Calculated properties

We ran PET-OMat-S (machine-learned potential) on AuCuInSn₂ (P3m1) and found that its cell volume per atom is 23.6 A^3/atom.
When Ni₃Ti (P2₁/m) is calculated with DFT (r2SCAN), the cell volume per atom is 11.5 A^3/atom. As measured, Ni3Ti (P63/mmc) has a volume of 11.67 Å³/atom (diffraction).
We ran PET-OMAD-S (machine-learned potential) on BaIn₄IrRh₂ (R3̄m) (+4.5% (112̄0) biaxial strain) and found that its cell volume per atom is 23.3 A^3/atom.
When GeRh₄TiZn₂ (P4/mmm) (P4/mmm-type order, 67% pairs of dissimilar atoms) is calculated with DFT (PBEsol), the cell volume per atom is 13.5 A^3/atom.
When CoDyGa₅ (P4/mmm) is calculated with DFT (PBEsol), the cell volume per atom is 16.5 A^3/atom.
We ran MACE-MPA-0 (machine-learned potential) on Ga4BAs3Sb2 (Cm) and found that its cell volume per atom is 23.7 A^3/atom.
When Gd2NiAl4Si2 (I4/mmm) is calculated with DFT (PBEsol), the cell volume per atom is 17.8 A^3/atom.
We ran SevenNet-l3i5 (machine-learned potential) on C₆MoSi₂Ta₂W (Cm) and found that its cell volume per atom is 12.9 A^3/atom.
We ran r2SCAN+D3(BJ) on C4H20B4Cl2N2O6 (P-1) (at 3 GPa) and found that its cell volume per atom is 7.9 A^3/atom.
When KLiRbSb (P6̄m2) is calculated with DFT (r2SCAN), the cell volume per atom is 36.4 A^3/atom.
We ran DFT (PBEsol) on Hg₅MgS₃Te₃ (P3m1) and found that its cell volume per atom is 29.6 A^3/atom.
We ran DFT (r2SCAN) on CaGe₂O₅ (P1̄) (+1% (010) biaxial strain) and found that its cell volume per atom is 11.6 A^3/atom. When unstrained CaGe2O5 (P-1) is measured, the volume is 11.35 Å³/atom (diffraction).